Compound	Space group	System	Method	Remark	Result	measured
Ga₃Zn₄Ca₂Si	No. 115	Ag_Zn (site 3 of 3), 1/12 substitution	DFT (LDA)	doubtful: it includes the strain energy of another functional's geometry	substitution energy 0.08 eV	-
ordered Ba₂.₅Sr₀.₅Zn₃Ga	No. 1	two widely spaced dopants	DFT-r2SCAN	-	lattice constant a 6.171 Å; lattice constant b 9.452 Å; lattice constant c 15.19 Å; shortest distance between the two Sr atoms 6.895 Å	-
HfPd3	R-3m	-	PET-MAD-S 1.6 (machine-learned potential)	-	volume 15.8 Å³ per atom	HfPd3 (P63/mmc): volume 15.57 Å³/atom (diffraction)
Ag2HgGeSe2Te2	C2	-	DFT-HSE06	-	lattice constant a 8.848 Å; lattice constant b 12.00 Å; lattice constant c 6.217 Å; density 6.329 g/cm³; mean distance to the nearest neighbour 2.564 Å; mean distance from Ge to its 4 nearest neighbours 2.494 Å	-
MoReS2Te2	Cm	-	SOGGA11	-	density of states within about 0.4 eV of the Fermi level 0.246 states/eV per atom	-
Al₄VO₇	No. 63	Ta_V, 1/4 substitution	DFT-PBEsol	-	substitution energy 1.95 eV	-
Sc₂YN₃	No. 63	As_N (next to 2 Sc and 3 Y), 1/18 substitution	RS-DDH	-	theoretical widest gap near the Fermi level 2.171 eV; theoretical gap between filled and empty levels 2.171 eV	-
(100) PdRh₂La₂ surface	No. 127	t_film = 11.0 Å	DFT-HSE06	-	work function 2.87 eV	-